Calculated properties

When double perovskite La2ZnIrO6 (at p = 5 GPa) is calculated with PBEsol, the DOS within ~0.4 eV of EF is 0.528 states/eV per atom, the DOS spin polarization near EF is -28.29 % and the max. atomic spin moment ms is 0.505 μ_B. Experimentally, La2ZnIrO6 (monoclinic double perovskite, P21/c) at ambient pressure has an ordered moment of 0.87 μB (for Ir, 1.8 K, neutron powder diffraction). We ran LAK on HfMo3Se2Te6 (P3m1) and found that its DOS within ~0.4 eV of EF is 0.209 states/eV per atom. When V6ON5 (#139) is calculated with r2SCAN, the DOS within ~0.4 eV of EF is 0.705 states/eV per atom. We ran r²SCAN+SOC on NbW2Mo8 (C2/m) (-2.4% biaxial strain in the (010) plane) and found that its DOS within ~0.4 eV of EF is 0.504 states/eV per atom. We ran MS2 on PtSSe (#156) (biaxial ε∥ = +3%, (0001) plane) and found that its DOS within ~0.4 eV of EF is 0.166 states/eV per atom. When hP12-WB2 (P63/mmc) is calculated with SCAN, the DOS within ~0.4 eV of EF is 0.255 states/eV per atom. We ran optB88-vdW on CoNiV4Se8 (P-1) (at 15 GPa) and found that its DOS within ~0.4 eV of EF is 0.659 states/eV per atom. When Y4AuAsSe2 (#74) is calculated with r2SCAN, the DOS within ~0.4 eV of EF is 0.706 states/eV per atom and the energy relative to the ordered P2/m structure is 27.49 meV atom⁻¹. When rhenium ditelluride (ReTe2) (#187) is calculated with r²SCAN+rVV10, the DOS within ~0.4 eV of EF is 0.654 states/eV per atom, the elastic stiffness c11 is 94.83 GPa, the elastic stiffness c12 is 97.46 GPa, the elastic stiffness c13 is 16.94 GPa, the elastic stiffness c33 is 30.03 GPa and the elastic stiffness c44 is 13.95 GPa. We ran rMS-RPBEl on Pt3Al (I4/mcm) and found that its DOS within ~0.4 eV of EF is 0.487 states/eV per atom. We ran LDA on SrTa7O9 (#123) and found that its DOS within ~0.4 eV of EF is 0.232 states/eV per atom. When Li7Nb12S24 (#2) is calculated with PBEsol, the DOS within ~0.4 eV of EF is 0.384 states/eV per atom, the Hill shear modulus is 41.93 GPa, the VRH Young's modulus is 102.2 GPa, the νH is 0.219, the polycrystalline P-wave velocity is 5.174 km/s and the polycrystalline transverse sound velocity is 3.104 km/s. We ran LDA on Ta2MoSi2C5 (#156) (P3m1 configuration, 36% heteroatomic pairs) and found that its DOS within ~0.4 eV of EF is 0.417 states/eV per atom. We ran r2SCAN on Y2BiS (#227) and found that its DOS within ~0.4 eV of EF is 0.348 states/eV per atom. We ran TASK on CuInSbS4 (#74) and found that its DOS within ~0.4 eV of EF is 0.282 states/eV per atom. When Ca2CrP3 (#2) (biaxially strained by -3% in the (001) plane, cell otherwise fixed) is calculated with PBEsol, the DOS within ~0.4 eV of EF is 0.483 states/eV per atom, the strain energy is 12.96 meV atom⁻¹ and the mean in-plane stress σ∥ (positive = tensile) is -3.885 GPa.